[SCAN] Ca2IrCdC (P4/mmm): V/N = 20.3 Å^3/atom
[MACE-MPA-0+D3(BJ) (machine-learned potential)] ZnBiI (Cmcm): V/N = 34.3 Å^3/atom
[LDA] tetragonal FeS (P4/nmm): V/N = 15.1 Å^3/atom; vs experimental value: volume = 17.03 Å³/atom (298 K, diffraction)
[HSE06] Co2Al2Ge (P-3m1): V/N = 13.0 Å^3/atom
[LDA] hexagonal YHBrI (P63mc), -2% [0001] uniaxial strain: V/N = 22.2 Å^3/atom
[optB88-vdW] orthorhombic ZnCuGaAl (Cmme): V/N = 15.1 Å^3/atom
[LDA] Cs2KRbCa4Sb4 (I4mm), -0.5% uniaxial strain along [100]: V/N = 38.5 Å^3/atom
[HSE06] Sc2MnAgC (P4/mmm), +0.5% uniaxial strain along [001]: V/N = 16.7 Å^3/atom
[PBEsol] orthorhombic RuCu5 (Cmmm): V/N = 11.8 Å^3/atom
[SOGGA] rhombohedral Mg2Pb2SnS5 (R3m), at 2 GPa: V/N = 21.2 Å^3/atom
[HSE06] cubic Cs2SrZnBr6 (Fm-3m): V/N = 35.9 Å^3/atom
[HSE06] orthorhombic La3ZnCd (Cmcm): V/N = 31.2 Å^3/atom
[PET-OMat-S+D3(BJ) (machine-learned potential)] stannite Cu2CdGeSe4 (I-42m), +0.8% [100] uniaxial strain: V/N = 22.9 Å^3/atom
[r²SCAN] tetragonal AgAlTe2 (I-42d), -0.8% [110] uniaxial strain: V/N = 30.6 Å^3/atom; vs experimental value: unstrained AgAlTe2 (I-42d): volume = 29.31 Å³/atom (diffraction)
[r²SCAN] rhombohedral BaMgBiBr (R-3m): V/N = 36.0 Å^3/atom
[SCAN+rVV10] monoclinic ZrTiN2 (C2/m): V/N = 10.8 Å^3/atom